TiSHCl (space group R3m), -1.6% biaxial strain in the (0001) plane by HSE06+D3 => calculated bandgap energy 2.19 eV
Hf2ZrS4Te2 (space group P-3m1) by DFT-HSE06 => calculated bandgap energy 0.00 eV
rutile magnesium fluoride, +3% biaxial strain in the (110) plane by r2SCAN+D3(BJ)-ATM => ⟨ε$_{∞}$⟩ 1.944, mean long-wavelength refractive index 1.394 [experiment: unstrained MgF2 (P42/mnm): refractive index = 1.39 (at 633 nm); unstrained MgF2 (rutile, P42/mnm): electronic permittivity = 1.9]
MgCd$_{3}$Zn$_{2}$Se$_{6}$ (space group Cm), -1.5% biaxial strain in the (001) plane by DFT-r2SCAN => directionally averaged hole effective mass (harmonic mean) 0.364 m₀, strain energy 2.853 meV atom⁻¹, mean in-plane stress σ$_{∥}$ (positive = tensile) -1.094 GPa
Ga$_{7}$AlN$_{8}$ (space group Cm) by DFT (LDA) => calculated bandgap energy 2.28 eV
GaCl3 (space group P21/c), at 8 GPa by rev-vdW-DF2 => directionally averaged hole effective mass (harmonic mean) 1.286 m₀
Ca$_{2}$ZrS$_{2}$Se$_{2}$ (space group I4/mmm), at 2 GPa by DFT-PBEsol => volume per atom 24.4 Å³/atom
SrLu$_{2}$HfO$_{6}$ (space group R$\bar{3}$) by MACE-MPA-0+D3(BJ) (machine-learned potential) => G$_{H}$ 64.37 GPa, E$_{Hill}$ 165.1 GPa, C$_{11}$ 247.8 GPa, C$_{12}$ 105.3 GPa, C$_{13}$ 62.09 GPa, C$_{33}$ 198.6 GPa
Pt$_{2}$Al (space group Pnma), -1.2% biaxial strain in the (010) plane by PET-MAD-S 1.6 (machine-learned potential) => strain energy 3.054 meV atom⁻¹, mean in-plane stress σ$_{∥}$ (positive = tensile) -2.850 GPa
C6H2F4O2 (space group P21/c) by rVV10 => electron effective mass m* 0.61 m₀
magnesium tungstate (space group I4$_{1}$/a) by DFT-r2SCAN => volume per atom 10.9 Å³/atom [experiment: MgWO4 (P2/c): volume = 10.98 Å³/atom (diffraction)]
NiVO4 (space group P2/c), at 3 GPa by DFT-r2SCAN => net magnetic moment μ 0.17 Bohr magnetons per atom
GaBN2 (space group P-6m2) by LAK (remark: doubtful) => directionally averaged hole effective mass (harmonic mean) 0.519 m₀
BaSrGa$_{4}$ (space group P2/m) by DFT (LDA) => density of electronic states g(E) within roughly 0.2 eV on either side of the Fermi level 0.463 states/eV per atom
B$_{5}$AlP$_{5}$As (space group P3m1), +3% uniaxial strain along [11-20], other dimensions held by GFN1-xTB (tight binding) => strain energy 9.818 meV atom⁻¹, stress along the uniaxial loading direction (positive for tension) 7.450 GPa
LaTi$_{2}$FeO$_{6}$ (space group R3) by DFT-r2SCAN => net magnetic moment μ 0.30 Bohr magnetons per atom